Calculated properties

When Ge₃Si₅ (Cm) is calculated with PBE, the computed minimum direct band gap is 0.825 eV. When SrSnO2 (Cmc21) is calculated with HSE06@PBE, the computed minimum direct band gap is 1.613 eV. We ran HSEsol on yttrium scandium nitride (YSc₂N₃) (Immm) (+1% strain along the [100] axis, no transverse cell relaxation) and found that its computed minimum direct band gap is 1.466 eV. We ran GLLB-SC on GeSi₅ (Imm2) (uniaxial strain ∥ [001]: +2%) and found that its computed minimum direct band gap is 1.468 eV. When perite (PbBiO₂Cl) is calculated with HSEsol, the computed minimum direct band gap is 2.890 eV. Measurements on it find an optical gap of 2.45 eV (at an unstated temperature, by diffuse reflectance, on a powder). When Ga₄Se₃S (P3m1) (under biaxial strain of -2% in the (0001) plane) is calculated with HSEsol, the computed minimum direct band gap is 2.196 eV. We ran B3LYP on Zn₄S₃Se (Pm) and found that its computed minimum direct band gap is 3.251 eV. When lead bismuth niobium oxide (Pb₂BiNbO₆) (Amm2) is calculated with WC, the computed minimum direct band gap is 1.881 eV. When BiSbTe3 (R3m) (-2.25% biaxial strain in the (0001) plane, other dimensions held) is calculated with HSE06, the computed minimum direct band gap is 0.318 eV. We ran r2SCAN on tetragonal NaNbO₃ (P4/mbm) and found that its computed minimum direct band gap is 2.421 eV. Measurements on NaNbO3 (Pbcm) find a smallest direct gap of 4.45 eV (295 K, spectroscopic ellipsometry). We ran WC on trigonal Te (P3₁21) (under biaxial strain of +3.6% in the (0001) plane) (remark: doubtful: the gap is so narrow that the bands may be crossed or inverted) and found that its computed minimum direct band gap is 0.249 eV. Experiment gives unstrained Te (hexagonal, P3121) a band gap of 0.33 eV. We ran HSE06@PBE on tetragonal SrC₂ (I4/mmm) and found that its computed minimum direct band gap is 3.676 eV. When Na4AgF3Br2 (Immm) is calculated with PBE0+D4, the computed minimum direct band gap is 3.705 eV. We ran LAK on tantalum sulfide (Ta₂S₅) (Pbam) (under 3 GPa) and found that its computed minimum direct band gap is 1.023 eV. We ran PBE0 on H (I4/mmm) and found that its computed minimum direct band gap is 12.01 eV. In the lab, H2 (P63/mmc) shows a band gap of 14.5 eV (vacuum-ultraviolet absorption). When Ba2BiTaO6 (R-3) (+1.6% biaxial strain in the (0001) plane) is calculated with PBE, the computed minimum direct band gap is 2.481 eV. When Ba2BiTaO6 (R-3) is measured, the band gap is 3.2 eV (film, 40 nm, optical absorption). We ran PBE on strontium lanthanum gallium oxide (SrLaGaO₄) (I4mm) and found that its computed minimum direct band gap is 3.610 eV. When Ru₂GeSi (P2₁) (uniaxial strain ∥ [010]: -0.8%) is calculated with HSE06@PBE (remark: doubtful: the k-points may have missed a band edge, or a crossing of bands), the computed minimum direct band gap is 0.329 eV. Experimentally, unstrained RuSi0.5Ge0.5 (alloy, P213) has a band gap of 0.2 eV (electrical transport). When MgZnO2 (R-3m) (+4.5% uniaxial strain along [0001], other dimensions held) is calculated with PBE0@PBE, the computed minimum direct band gap is 4.739 eV. In the lab, MgZnO2 (alloy, P63mc) shows a band gap of 4.5 eV (film). We ran PBE0 on alpha-V₂O₅ (Pmmn) and found that its computed minimum direct band gap is 4.401 eV. When it is measured, the smallest direct gap is 2.3 eV (powder, diffuse reflectance). We ran PBE on hafnium zirconium titanium oxide (HfZrTi₂O₈) (C2/m) (uniaxial strain ∥ [001]: -0.75%) and found that its computed minimum direct band gap is 2.169 eV. When SmSI-type HfNCl (under biaxial strain of +0.8% in the (0001) plane) is calculated with PBEsol0, the computed minimum direct band gap is 4.306 eV. In the lab, unstrained HfNCl (R-3m) shows a smallest direct gap of 4.0 eV (powder, optical spectroscopy). When NaHHf₂O₅ (Cm) is calculated with r2SCAN, the computed minimum direct band gap is 3.495 eV. We ran HSE06 on a 2D sheet of Bi₃AsSe₃Te₃ and found that its computed minimum direct band gap is 1.421 eV. When BaSrHfZrO₆ (P4₂/m) (in the unit cell of BaSrZrTiO₆) is calculated with HSE06, the computed minimum direct band gap is 5.515 eV. We ran PBE+D3(BJ) on indium gallium sulfide (InGa₃S₄) (P3m1) (in the unit cell of InGa₃Se₄) and found that its computed minimum direct band gap is 0.638 eV. We ran HSE06@PBE on 2H-SiC (under biaxial strain of +0.75% in the (101̄0) plane) and found that its computed minimum direct band gap is 5.040 eV. Experimentally, unstrained SiC (3C, F-43m) has a smallest direct gap of 6.0 eV (298 K). We ran r2SCAN on Rb4SnS4 (P-43m) and found that its computed minimum direct band gap is 2.569 eV. When KRbInNaCl₆ (F4̄3m) (in the unit cell of KRbInCuCl₆) is calculated with r2SCANh, the computed minimum direct band gap is 4.893 eV. We ran PBEsol on GaAlN2 (P4/mmm) (+1.6% biaxial strain in the (001) plane, other dimensions held) and found that its computed minimum direct band gap is 1.812 eV. When sodium lithium aluminum hydride (Na₂LiAlH₆) (Fm3̄m) (uniaxial strain ∥ [110]: -1%) is calculated with HSE06@PBE, the computed minimum direct band gap is 3.867 eV. When zincblende GaN is calculated with PBE0, the computed minimum direct band gap is 3.322 eV. In the lab, it shows a band gap of 3.3 eV (zincblende, low temperature).